Calculated properties

[rev-vdW-DF2] monoclinic Bi2Te3 (C2/m), under 2 GPa pressure: average volume per atom = 32.0 Å³/atom [lab value: Bi2Te3 (R-3m) at ambient pressure: volume 33.95 Å³/atom (diffraction)]
[SCAN+rVV10] trigonal Mg6Co2Ag (P-3m1): average volume per atom = 17.5 Å³/atom
[HSEsol] orthorhombic MnFe4Pt3 (Pmm2) (remark: not the ground state; doubtful: this method may have relaxed the cell to another structure than the given one): average volume per atom = 13.8 Å³/atom
[DFT (PBEsol)] orthorhombic Fe12GaGe3 (Imm2), FM spin arrangement: average volume per atom = 11.5 Å³/atom